Zr5Pb3 (P63/mcm): calculated and measured properties

Volume: calculated: DFT-LDA 22.38 Å³/atom; PBE0 23.31 Å³/atom; vdW-DF3-opt2 23.3 Å³/atom; HSE06+D3 22.13 Å³/atom; MACE-MPA-0 (a learned potential that was trained on PBE), at its own relaxed structure and not DFT's 24.03 Å³/atom; BLYP 24.96 Å³/atom; PET-MAD (a learned potential that was trained on r2SCAN), at its own relaxed structure and not DFT's 23.64 Å³/atom; r2SCAN+D4 23.48 Å³/atom; r2SCAN+rVV10 23.35 Å³/atom; optB88-vdW 23.69 Å³/atom; RPBE 24.36 Å³/atom; HSE06 hybrid DFT 23.25 Å³/atom; r2SCAN meta-GGA 23.62 Å³/atom; DFT (PBE) 23.83 Å³/atom | experiment: 23.04 Å³/atom (diffraction)
Formation energy: calculated: r2SCAN meta-GGA -0.376 eV/atom; r2SCAN+D4 -0.382 eV/atom; optB88-vdW -0.251 eV/atom; rev-vdW-DF2 -0.278 eV/atom; DFT (PBEsol) -0.33 eV/atom; r2SCAN0 -0.491 eV/atom; rVV10 -0.18 eV/atom; DFT-LDA -0.35 eV/atom; RPBE -0.221 eV/atom; PBE0 -0.411 eV/atom; HSE06 hybrid DFT -0.397 eV/atom; r2SCANh -0.424 eV/atom; DFT (PBE) -0.255 eV/atom; PET-OMATPES (a learned potential that was trained on r2SCAN), at its own relaxed structure and not DFT's -0.378 eV/atom | experiment: -404.8 kJ/mol, or -0.5244 eV/atom (formation enthalpy, high-temperature direct synthesis calorimetry); -404 kJ/mol, or -0.524 eV per atom (formation enthalpy, give or take 0.032, by direct synthesis calorimetry)